Computed values

LaYO3 (P21/m); r2SCAN+rVV10; computed minimum direct band gap: 3.015 eV
As2OSeS (P1); r2SCAN+D3(BJ); highest Gamma-point phonon wavenumber of the calculated cell: 738.4 cm-1
Zn4SeS3Cl4 (P1); DFT-PBEsol; CBM effective mass: 0.48 mₑ
defect chalcopyrite cadmium indium telluride, at 3 GPa; hybrid DFT (HSE06); computed band gap Eg: 1.7 eV; vs lab value: CdIn2Te4 (I-4) at ambient pressure: band gap = 1.15 eV (indirect)
NaSrGaF6 (No. 149); optB88-vdW; volume: 15 Å3/atom
ordered Sn0.375Si0.125Ge0.5 (No. 8), at 1 GPa; DFT (r2SCAN); electronic density of states near the Fermi level (within about 0.2 eV): 0.066 states/eV per atom
AlTaO4 (F-43m); DFT (r2SCAN); volume: 24 Å3/atom; vs lab value: AlTaO4 (C2/m): volume = 11.73 Å³/atom (diffraction)
In4NAs3 (No. 38); HSE12+SOC; computed band gap Eg: 0.0 eV
MgAgTe2 (No. 38); DFT-PBEsol; a: 5.230 angstrom; lattice parameter b: 5.638 angstrom; c-axis lattice parameter: 6.841 angstrom; ρ: 6.378 g/cm3; average nearest-neighbour interatomic distance: 2.858 angstrom
Ca2AgAlTe4 (No. 121); MVS; computed minimum direct band gap: 2.905 eV
B3N2P (I-4m2), at 12 GPa; DFT (r2SCAN) (remark: without LO-TO splitting); top zone-centre optical mode: 1090 cm-1
La2BiO3 (No. 12); DFT-PBEsol; computed band gap Eg: 0.0 eV
Li3CeBi2 (No. 164), -0.75% biaxial strain in the (10-10) plane; DFT (r2SCAN); lowest q = 0 optical phonon frequency ν_opt (minus sign if imaginary): 64.58 cm-1
Ga4SnSb2Se (No. 121); DFT-PBEsol; lowest q = 0 optical phonon frequency ν_opt (minus sign if imaginary): 49.95 cm-1
Ge2AlTaO6 (No. 25); hybrid DFT (HSE06); volume: 12 Å3/atom
Ca4BiTeSBr (No. 119); revM06 (remark: doubtful: it includes the strain energy of another functional's geometry); mixing enthalpy with respect to I4/mmm Ca4BiTe2Br and I4/mmm Ca4BiS2Br: 3.035 meV/atom
HgBe3S3Se (No. 160); DFT-PBEsol; volume: 17 Å3/atom
ScAlPAs (No. 9); PET-OMat-S (machine-learned potential); lowest q = 0 optical phonon frequency ν_opt (minus sign if imaginary): 84.77 cm-1
MoAsP (No. 31); DFT-PBEsol; volume: 17 Å3/atom
MgIn2SnAs4 (No. 121), +1.5% biaxial strain in the (001) plane; hybrid DFT (HSE06); computed band gap Eg: 0.7 eV
OBr2 (No. 141); r2SCAN+D3(BJ); ρ: 4.081 g/cm3; a: 7.884 angstrom; c-axis lattice parameter: 9.207 angstrom
Sr2CaAlN3 (P4/mmm); DFT (r2SCAN); ρ: 3.668 g/cm3; average nearest-neighbour interatomic distance: 2.165 angstrom; a: 3.717 angstrom; c-axis lattice parameter: 9.314 angstrom; average distance from the Al site to its 2 nearest neighbors: 1.746 angstrom
Rh3AgGa2 (P2/m); DFT (LDA); electronic density of states near the Fermi level (within about 0.2 eV): 0.554 states/eV per atom
Ru5Ge (P-3m1); hybrid DFT (HSE06); volume: 14 Å3/atom